BaCrSe3 in C2221 was studied in r²SCAN+rVV10 (remark: elastically unstable), where its density equals 5.71 g cm⁻³. Within r2SCAN, Ag2MgScF7 in Imm2 is found to have a ∂Eg/∂p of -32.5 meV/GPa, a calculated slope of Eg versus the natural logarithm of volume of 2.27 eV, a calculated logarithmic volume derivative of the minimum direct bandgap of 1.89 eV and an incompressibility K of 69.7 GPa. Sr5GeSi2 in I4/mcm was studied in r2SCAN, where its dNN(Si–Si) equals 2.46 Å, its nearest-neighbour bond length d(Sr–Si) equals 3.27 Å and its nearest-neighbour bond length d(Sr–Ge) equals 3.45 Å. LaUSe4 in C2/m was studied in r²SCAN+rVV10 shifted to the HSE06 gap, where its RI at 589 nm (almost normal to the bc plane) equals 3.15, its refractive index at 589 nm at 9° to the c axis equals 3.37 and its n(589 nm) at 4° from the b axis equals 3.76. Experiment gives Cs2HfCl6 (Fm-3m) an optical gap of 5.6 eV (powder, photoluminescence excitation maximum of the intrinsic 375 nm emission). Cs2HfCl6 (cesium hafnium chloride) in Fm-3m was studied in HSE06, where its calculated band gap equals 5.5 eV. Within r²SCAN+U, Mn12O7F17 in P1 is found to have an effective mass of electrons of 11.00 m₀. Li4Y5Tl4 in I4/m was studied in r2SCAN, where its net magnetization equals 0.1 μB/atom. Within r2SCAN, Cu5AuGe2 in I4/mmm is found to have a V/N of 13 Å3/atom. Within HSE06, KHg2CoO4 in I222 is found to have a calculated Eg (direct) of 2.45 eV and a calculated electronic band gap Eg with SOC included of 2.22 eV. Y2MgRh4Sn3 in P-4m2 was studied in r2SCAN, where its free-carrier plasma energy without interband screening equals 3.94 eV, its minimum Drude plasma frequency over polarization directions equals 3.65 eV, its energy of the lowest plasmon mode equals 14.20 eV, its plasmonic figure of merit −ε′/ε″ at 633 nm equals 0.08, its αs (opaque sample) equals 41 % and its T_vis of a 10 nm film equals 27 %. NaBeAsO4 in I-4 was studied in r2SCAN, where its formation energy equals -2.1 eV atom⁻¹. Within HSE06, NaSr2AlAs3 in C2/m is found to have a calculated Eg (direct) of 0.62 eV, a calculated electronic band gap Eg with SOC included of 0.60 eV and a calculated direct band gap with SOC of 0.60 eV. Sr2YRuO6 (strontium yttrium ruthenate) in P21/c was studied in r²SCAN+SOC, where its magneto-crystalline anisotropy energy density K_MCA equals 0.12 MJ/m³ and its magnetocrystalline anisotropy energy equals 0.098 meV per magnetic atom. Within r²SCAN+rVV10, Li2In2Te3Se in C2 is found to have a magnitude of CQ(In) of 21.5 MHz, a highest zero-field quadrupole resonance frequency of the In nuclei of 3.56 MHz, a Vzz(Se) of -22.6 ×10²¹ V/m² and a ηQ(Se) of 0.74. KTl2CrBr6 in R-3 was studied in r²SCAN+U+rVV10, where its average QTAIM charge of K equals 0.84 e, its average QTAIM charge of Tl equals 0.71 e, its average QTAIM charge of Cr equals 1.51 e and its average QTAIM charge of Br equals -0.63 e. Sc2MgPt2 in Immm was studied in r2SCAN, where its dNN(Pt–Pt) equals 2.64 Å, its nearest-neighbour bond length d(Mg–Pt) equals 2.65 Å and its nearest-neighbour bond length d(Sc–Pt) equals 2.74 Å.